First-principles data

Task: estimate the r2SCAN+rVV10 result for NaRhZn2P (P4/nmm).
Answer: ΔH_f -0.38 eV atom⁻¹

Q: What does r²SCAN give for NiOsO4 (P2/c)?
A: The mean atomic volume is 10.2 Å³/atom.

In the lab, RbBiSiS4 (P21/c) shows a volume of 26.63 Å³/atom (153 K, diffraction).
Q: What does r2SCAN+rVV10 give for RbBiSiS4 (P21/c, #14)?
A: The mean atomic volume is 26.2 Å³/atom.

Q: What does r2SCANh give for Ba2La2MgTi3O12 (R-3m, #166)?
A: The ΔH_f is -3.50 eV atom⁻¹.

Q: What does r²SCAN give for orthorhombic CaVO3?
A: The mean atomic volume is 10.7 Å³/atom.

Task: estimate the r²SCAN result for Hf5Ti5Ni4Os6 (Pmm2, #25).
Answer: total magnetic moment per atom 0.00 Bohr magnetons per atom

Measurements on HfIr (phase not stated) find a formation enthalpy of -196.1 kJ/mol (crystal structure not reported).
Task: estimate the r²SCAN result for HfIr (P31m).
Answer: ΔH_f -0.94 eV atom⁻¹

Task: estimate the r²SCAN result for NaTl3Se4 (I422, #97).
Answer: mean atomic volume 27.9 Å³/atom

Task: estimate the r²SCAN result for Na2CuFe2O6 (P1, #1).
Answer: total magnetic moment per atom 0.00 Bohr magnetons per atom

Q: What does PBE give for Zr3Ge2 (P4/mbm, #127)?
A: The total magnetic moment per atom is 0.00 Bohr magnetons per atom.

Q: What does HSE06 give for BaNiP2 (Cmcm, #63)?
A: The calculated VBM–CBM gap is 0.52 eV.

Q: What does r²SCAN give for Si7O2N7H3 (P1)?
A: The mass density is 2.41 g/cc and the cohesive energy per atom is 5.46 eV atom⁻¹.